DFT results

vanadium nitride [P6$_{3}$/mmc]
functional: WC
remark: doubtful: it includes the strain energy of another functional's geometry
E − E$_{rocksalt}$: -91.49 meV per atom

Co$_{2}$Au$_{2}$In$_{3}$Al$_{3}$ [Pm]
functional: PBE
unit-cell parameter a: 5.371 angstrom
lattice parameter b: 4.323 angstrom
unit cell dimension c: 7.755 angstrom
mass per unit volume: 8.644 g/cm^3
mean distance to the closest neighbouring atom: 2.558 angstrom
angle β between the conventional lattice vectors a and c: 90.71 degrees

LaCo5 [Cccm]
functional: LDA
remark: doubtful
total magnetic moment per atom: 0.94 μ_B/atom
measured: LaCo5 (phase not stated): saturation moment per atom 1.18 μB (4.2 K)

Al3PAs2 [P3m1], at 4 GPa
functional: PBEsol
unit-cell parameter a: 3.905 angstrom
unit cell dimension c: 9.567 angstrom
mass per unit volume: 3.441 g/cm^3
mean distance to the closest neighbouring atom: 2.376 angstrom
minimum first-shell coordination distance d$_{min}$ of As: 2.404 angstrom
longest As bond length in the first coordination shell: 2.419 angstrom

GeC$_{3}$ [P$\bar{6}$m2]
functional: PBE+D3(BJ)
remark: doubtful
c$_{11}$: 370.6 GPa
c$_{12}$: 368.9 GPa
c$_{13}$: -2.30 GPa
c$_{33}$: 25.34 GPa
c$_{44}$: -0.25 GPa

Ti$_{3}$N$_{2}$O$_{3}$ [Cm], -1% biaxial strain in the (010) plane
functional: PET-OMAD-S (machine-learned potential)
energy difference ΔE with respect to the unstrained lattice: 2.240 meV per atom
avg. in-plane stress (+ = tension): -3.174 GPa

YScInN3 [C2/m], C2/m order with 57% unlike pairs
functional: SevenNet-0 (machine-learned potential)
mean atomic volume: 13.2 A^3/atom

LaBiAl$_{2}$O$_{6}$ [R32], +1% biaxial strain in the (0001) plane
functional: r2SCAN+D3(BJ)-ATM
energy difference ΔE with respect to the unstrained lattice: 3.068 meV per atom
avg. in-plane stress (+ = tension): 4.500 GPa

alpha-lithium metaborate
functional: PBE
calculated direct band gap: 5.706 eV
measured: optical gap 7.56 eV (vacuum-UV transmission cutoff)

MgPbTi2O6 [I4mm]
functional: PBE
mean atomic volume: 13.7 A^3/atom

aluminum orthoborate [R$\bar{3}$c], on the lattice of GaBO3
functional: PBE
static dielectric constant ε$_{0}$: 11.7

Hg3S2Se [P3m1]
functional: PET-OMAD-S (machine-learned potential)
formation enthalpy: -0.19 eV/atom

Li$_{2}$NaBi [Fm$\bar{3}$m]
functional: PET-OMAD-S+D3(BJ) (machine-learned potential)
lowest ω$_{opt}$(Γ) (< 0 if imaginary): 145.8 cm^-1

CoNiSi$_{4}$ [R$\bar{3}$m], +1% biaxial strain in the (10-10) plane
functional: GFN1-xTB (tight binding)
mean atomic volume: 14.3 A^3/atom

Ti2RuFeO6 [R3], at 3 GPa
functional: PBEsol
volumetric change: -1.159 %

wurtzite magnesium sulfide
functional: PBEsol
lowest ω$_{opt}$(Γ) (< 0 if imaginary): 85.30 cm^-1
⟨ε$_{∞}$⟩: 4.113
mean long-wavelength refractive index: 2.028
n$_{e}$ − n$_{o}$: 0.029
measured: MgS (Fm-3m): refractive index 2.268 (at 589 nm, 298 K); MgS (rock salt, Fm-3m): electronic permittivity 5.1

Cd$_{5}$ZnSSe$_{5}$ [Pm], +1.2% uniaxial strain along [010]
functional: RPBE
mean atomic volume: 29.0 A^3/atom

rock-salt scandium nitride, +1.5% shear strain between [001] and [110]
functional: PET-OMAD-S (machine-learned potential)
energy difference ΔE with respect to the unstrained lattice: 1.324 meV per atom
shear stress τ: 2.509 GPa

InAl$_{3}$O$_{6}$ [R3]
functional: PBEsol
c$_{33}$: 354.7 GPa
c$_{44}$: 105.1 GPa
ν$_{VRH}$: 0.269
longitudinal wave velocity of the polycrystalline aggregate: 8.501 km/s
polycrystalline transverse sound velocity: 4.776 km/s
Θ$_{D}$ (elastic): 747.6 K

wurtzite BeTe [P63mc], -0.75% uniaxial strain along [11-20]
functional: HSE06@PBE
calculated E$_{gap}$: 2.76 eV
measured: unstrained BeTe (F-43m): band gap 2.8 eV (indirect)

strontium magnesium fluoride [P4/mmm]
functional: HSE06
calculated direct band gap: 8.104 eV

silicon diselenide [C2], -2% biaxial strain in the (001) plane
functional: PBEsol
CBM effective mass: 0.51 m_e

MnTi$_{2}$SnO$_{6}$ [R3]
functional: PBEsol
mean atomic volume: 11.3 A^3/atom

indium suboxide [Pn$\bar{3}$m]
functional: WC
average DOS within approximately ±0.2 eV of the Fermi level: 0.550 states/eV per atom
c$_{11}$: 66.40 GPa
c$_{12}$: 45.61 GPa
c$_{44}$: -12.36 GPa

MoTaS3Se [P3m1]
functional: PBEsol
remark: doubtful: it includes the strain energy of another functional's geometry
formation enthalpy: -1.03 eV/atom

Pt7Sb [Fm-3m]
functional: r2SCAN+SOC
mean atomic volume: 15.9 A^3/atom

Mg$_{4}$STe$_{3}$ [P$\bar{4}$m2], +0.75% biaxial strain in the (001) plane
functional: PBEsol
energy difference ΔE with respect to the unstrained lattice: 0.267 meV per atom
avg. in-plane stress (+ = tension): 0.219 GPa

MgCdW2O8 [P2], +3.6% uniaxial strain along [001]
functional: PBEsol
calculated direct band gap: 3.080 eV

NbRuN$_{2}$ [P$\bar{6}$]
functional: vdW-DF
average DOS within approximately ±0.4 eV of the Fermi level: 0.627 states/eV per atom

aluminum chloride [R$\bar{3}$], on the lattice of FeCl3
functional: rVV10
reciprocal of the direction-averaged inverse hole effective mass: 1.235 m_e

NbW$_{2}$MoS$_{8}$ [Pmm2], +1% biaxial strain in the (010) plane
functional: GFN1-xTB (tight binding)
mean atomic volume: 17.3 A^3/atom

Mn$_{6}$PtNi$_{5}$ [P2/m], -1.2% biaxial strain in the (010) plane
functional: PBE
unit-cell parameter a: 6.720 angstrom
lattice parameter b: 2.954 angstrom
unit cell dimension c: 8.365 angstrom
mass per unit volume: 8.788 g/cm^3
mean distance to the closest neighbouring atom: 2.524 angstrom
minimum first-shell coordination distance d$_{min}$ of Pt: 2.636 angstrom